{"compound": "C5H5Cl3GaN", "space_group": "P2_1/c", "experiment": "volume 14.96 Å³/atom (123 K, diffraction)", "method": "r2SCAN+D3(BJ)", "volume per atom [Å^3/atom]": 14.6}
{"compound": "Ni2AgCu4 intermetallic", "space_group": "Imm2", "method": "r2SCAN", "density of states within about 0.2 eV of the Fermi energy [states/eV per atom]": 0.535}
{"compound": "Ga7 In1 Se6 Te2", "space_group": "P3m1", "system": "+1.6% biaxial strain in the (0001) plane", "method": "rev-vdW-DF2", "E(ε) − E(0) [meV atom⁻¹]": 3.633, "direction-averaged in-plane stress σip (positive for tension) [GPa]": 1.365}
{"compound": "silver scandium gallium sulfide (Ag2ScGaS4)", "space_group": "I-42m", "method": "MACE-MPA-0 (machine-learned potential)", "volume per atom [Å^3/atom]": 23.4}
{"compound": "TaMoRh8", "space_group": "Cmmm", "system": "+2% biaxial strain in the (001) plane", "method": "PBEsol", "density of states within about 0.2 eV of the Fermi energy [states/eV per atom]": 1.143, "E(ε) − E(0) [meV atom⁻¹]": 12.54, "direction-averaged in-plane stress σip (positive for tension) [GPa]": 6.865}
{"compound": "davemaoite (calcium metasilicate)", "space_group": "Pm-3m", "system": "at 6 GPa", "method": "AM05", "computed band-gap energy [eV]": 4.32}
{"compound": "CoCu5 intermetallic", "space_group": "Cmmm", "system": "at 5 GPa", "method": "SevenNet-l3i5 (machine-learned potential)", "bulk modulus [GPa]": 209}
{"compound": "FeNiCu2 intermetallic", "space_group": "P4mm", "method": "PBEsol", "magnetic moment per atom [μB per atom]": 0.73}
{"compound": "Heusler TiRu2Al", "space_group": "Fm-3m", "method": "r2SCAN", "elastic constant C44 [GPa]": 98.98, "νH": 0.306, "longitudinal wave speed cL in a polycrystal [km/s]": 6.592, "speed of sound (shear waves, polycrystal) [km/s]": 3.487, "θD^el [K]": 483.1}
{"compound": "double perovskite Cs2NaYBr6", "system": "+0.8% biaxial strain in the (001) plane", "experiment": "Cs2NaYBr6 (Fm-3m): density 3.9 g/cm³ (Ce-doped)", "method": "PBEsol", "density [g/cm3]": 3.979, "average nearest-neighbor distance ⟨dNN⟩ [Å]": 3.009, "minimum first-shell distance around Cs [Å]": 3.977, "maximum first-shell bond length around cesium [Å]": 3.999, "ε⊥ (normal to the (001) plane) [%]": -0.342}
{"compound": "Y3Co7Pt2", "space_group": "R-3m", "method": "HSE06", "remark": "doubtful", "volume per atom [Å^3/atom]": 16.6}
{"compound": "lithium lutetium niobium oxide (LiLu2NbO6)", "space_group": "P2_1/c", "method": "r2SCAN+D3(BJ)", "remark": "doubtful", "hole conductivity effective mass (directional harmonic mean) [m0]": 2.972}
{"compound": "MgGe2", "space_group": "R-3m", "method": "PET-MAD-S 1.6 (machine-learned potential)", "volume per atom [Å^3/atom]": 20.4}
{"compound": "Br1 I1 Na2 O8", "space_group": "I-4m2", "method": "PBEsol", "hole conductivity effective mass (directional harmonic mean) [m0]": 3.035}
{"compound": "Cu2Al4AsPSe4", "space_group": "C222", "method": "PBEsol", "volume per atom [Å^3/atom]": 21.4}
{"compound": "Al7 N1 P6", "space_group": "I-4m2", "method": "PBEsol", "ΔEf [eV per atom]": -0.60}